crystal	symmetry	system	functional	remark	volume [Å³ per atom]	experimental value
rock-salt GaP	Fm-3m	-	GGA-PBEsol	-	16.5	GaP (F-43m): volume 20.24 Å³/atom (diffraction)
LiCS2	P21/c	-	SevenNet-0 (machine-learned potential)	-	17.4	-
Co	Fm-3m	-	PW91	-	10.9	volume 11.17 Å³/atom (diffraction)
HfTi3AlN3 (hafnium titanium aluminum nitride)	P-3m1	-0.5% axial strain in the [0001] direction	GGA-PBE	-	12.0	-
CdHgSTe	P2	(100) biaxial strain, ε = +3%	PET-OMat-S (machine-learned potential)	-	29.3	-
rock-salt CeTe	-	(001) biaxial strain, ε = -0.75%	CHGNet 0.3.0 (machine-learned potential)	-	31.8	unstrained CeTe (Fm-3m): volume 31.95 Å³/atom (diffraction)
cubic SnTe	-	-	PET-OMat-S (machine-learned potential)	-	32.8	volume 31.55 Å³/atom (diffraction)
intermetallic TaCuAl10	R-3	+2% axial strain in the [0001] direction	EAM (force field)	-	16.6	-
Cu2TlTe2	I4/mmm	at 3 GPa	SCAN	-	22.7	-
Sc2YN3 (scandium yttrium nitride)	C2/m	-	PET-OMat-S (machine-learned potential)	-	12.6	-
TiGeSi	F222	-	r²SCAN	-	14.9	-
Sr2IrNiO6	I4/m	at 16 GPa	GGA-PBE	doubtful	11.3	-
CsRbZrCl6 (cesium rubidium zirconium chloride)	F-43m	-1.6% axial strain in the [110] direction	GGA-PBE	-	32.9	-
MgSnO3 (magnesium tin oxide)	C2/m	-	rigid-ion Morse (force field)	-	12.0	-
MgGeN2	R3m	(0001) biaxial strain, ε = +0.75%	GGA-PBEsol	-	12.1	-
WMoO6 (tungsten molybdenum oxide)	P4/nmm	(001) biaxial strain, ε = -1.5%	PET-OMat-S (machine-learned potential)	-	14.1	-
NaNbO3 (sodium niobium oxide)	R3m	(0001) biaxial strain, ε = -1.5%	SevenNet-0 (machine-learned potential)	-	12.9	unstrained NaNbO3 (Pbcm): volume 11.89 Å³/atom (diffraction)
Ti4Al2CN	P-3m1	at 10 GPa	GGA-PBEsol	-	12.5	-
Ta4N5 (tantalum nitride)	I4/m	-	SevenNet-l3i5 (machine-learned potential)	-	11.4	-
Al5P2As2Sb	Imm2	-	GGA-PBEsol	-	23.0	-
Cd2InAs	P63/mmc	at 2 GPa	GGA-PBEsol	-	22.9	-
Sn2PtSe6	P-3m1	-	LDA	-	23.1	-
WS3 (tungsten sulfide)	P6/mmm	P = 6 GPa	PET-OMAD-S (machine-learned potential)	-	25.2	-
Li3PSeS3	Amm2	-	MACE-MPA-0+D3(BJ) (machine-learned potential)	-	19.2	-
BaSrMo2O6 (barium strontium molybdenum oxide)	P4/mmm	(110) biaxial strain, ε = -1%	GGA-PBEsol	-	12.5	-
Ba2BiNbO6 (barium bismuth niobium oxide)	P4/mmm	-	GGA-PBE	-	16.2	-
GeSiO4	P21	(001) biaxial strain, ε = -1.6%	GGA-PBEsol	-	14.3	-
TiSiO4	F-43m	-	GGA-PBE	-	20.8	-
In6N5P	Cm	-	PBEsol+D3	-	16.9	-
Ga5P3As2	I-4m2	-	GGA-PBE	-	22.0	-
ZrTa3Si4 (zirconium tantalum silicide)	Pm	-	PET-MAD-S 1.6 (machine-learned potential)	-	15.6	-
Na3CuCl4 (sodium copper chloride)	P-43m	-	PW91	-	26.7	-